Q: What does GGA-PBE give for a free-standing 2D crystal of BiSbSe3?
A: The mean nearest-neighbor separation is 2.816 Å, the z_max − z_min of the atomic positions is 6.987 Å, the a is 4.115 Å, the unit-cell edge length b is 7.176 Å and the average distance between Se and its 3 nearest neighbours is 2.904 Å.

Task: estimate the GGA-PBEsol result for Li_i⁰ in monoclinic zirconia [P2_1/c] (24-atom cell).
Answer: calculated max. energy gap near EF 3.502 eV and calculated HOMO-LUMO energy gap ΔEHL 0.000 eV
In the lab, undoped ZrO2 (monoclinic, P21/c) shows a band gap of 5.83 eV (direct).

Q: What does GGA-PBE give for Ge_B in KBBF (KBe2BO3F2) (1 in 4)?
A: The total magnetization of the cell is 1 Bohr magnetons.

Q: What does PBE+D3(BJ)+SOC give for KRbSr2Cl6 [Cmmm] (remark: doubtful)?
A: The harmonic average of the effective mass of holes over crystal directions is 1.706 m0.

Q: What does LDA+U give for a sheet of CuSnO2 [P4mm] (3 layers) (remark: doubtful)?
A: The E_vac − EF is 5.49 eV.

Task: estimate the GGA-PBE result for Si substituting for Ga in Ga2Al3P5 [Cm] (1 in 6).
Answer: calculated max. energy gap near EF 1.502 eV and calculated HOMO-LUMO energy gap ΔEHL 0.000 eV

Task: estimate the PET-MAD-S 1.6 (machine-learned potential) result for W_Ta in Hf2TaNbN4 [P3m1] (1 in 4).
Answer: substitution energy 2.44 eV

Task: estimate the LDA result for a (010)-oriented ZrMoIr2Si2 surface [Pmc2_1] (14.5 Å film).
Answer: E_vac − EF 4.09 eV

Q: What does r²SCAN+rVV10 give for a free-standing 2D crystal of tin monoxide [Pmn2_1] (4 layers)?
A: The conduction band minimum below the vacuum level is 3.41 eV.
As measured, SnO (P4/nmm) has an electron affinity of 3.8 eV (printed film about 4 nm thick, UPS).

Task: estimate the r²SCAN+rVV10 result for a (001)-oriented scandium dodecaboride surface [Fm-3m] (7.4 Å film).
Answer: electronic DOS in a window of about ±0.2 eV centered on the Fermi energy 0.219 states/eV per atom

Task: estimate the r²SCAN result for a thin film exposing the (001) face of magnesium sulfide (about 10 Å thick, with Zn for the outermost Mg).
Answer: ionization energy 5.90 eV

Q: What does GGA-PBEsol give for the (0001) surface of SiSn [P-6m2] (14.1 Å film, hydrogen-capped)?
A: The conduction band minimum below the vacuum level is 4.23 eV.

Task: estimate the GGA-PBE result for a (11-20)-oriented In5P4As surface [R3m] (4.2 Å film).
Answer: E_surf 0.43 J m-2

Q: What does GGA-PBEsol give for titanium nitride?
A: The electronic DOS in a window of about ±0.4 eV centered on the Fermi energy is 0.410 states/eV per atom.

Q: What does HSE06@PBE give for ferroelectric LiNbO3 [R3c]?
A: The calculated smallest direct gap is 5.495 eV.
Measurements on it find a smallest direct gap of 4.12 eV (optical absorption).

Q: What does r²SCAN give for V_C⁰ (site 2 of 2) in Ta2TiC3 [Immm] (30-atom cell)?
A: The mean outward NN displacement Δr around the defect is 0.095 Å and the largest displacement of a host atom is 0.111 Å.

Q: What does SevenNet-0 (machine-learned potential) give for AlNbO4 [Pbcn]?
A: The cell volume per atom is 10.4 Å³/atom.

Task: estimate the GGA-PBE result for barium titanate [P4mm] (under -2.4% of biaxial strain in the (001) plane) (remark: doubtful).
Answer: lattice parameter c 4.489 Å
Experiment gives unstrained BaTiO3 (tetragonal, P4mm) a = 3.992, c = 4.036 Å (bulk).

Task: estimate the GGA-PBEsol result for V_Al⁰ in B2 nickel monoaluminide (32-atom cell).
Answer: mean outward NN displacement Δr around the defect -0.009 Å and largest displacement of a host atom 0.030 Å

Q: What does r²SCAN give for CdZnTe2 [P3m1]?
A: The a is 4.460 Å and the lattice parameter c is 7.394 Å.

Task: estimate the rev-vdW-DF2 result for a free-standing 2D crystal of GeBi2Te4 [R-3m] (2 layers).
Answer: ionization energy 5.04 eV

Task: estimate the r²SCAN result for O_N (site 8 of 8) in Si5GeN8 [Cc] (1 in 16).
Answer: substitution energy 1.45 eV

Q: What does r²SCAN give for a (101)-oriented Sr-122 surface [I4/mmm] (7.4 Å film) (remark: doubtful)?
A: The calculated band gap is 0.00 eV.

Q: What does GGA-PBE give for the (0001) surface of β-Sn3N4 [P63/m] (8.7 Å film)?
A: The mean nearest-neighbor separation is 2.031 Å, the distance between the top and bottom atomic planes of the slab is 7.711 Å and the shortest interatomic distance d_min is 1.973 Å.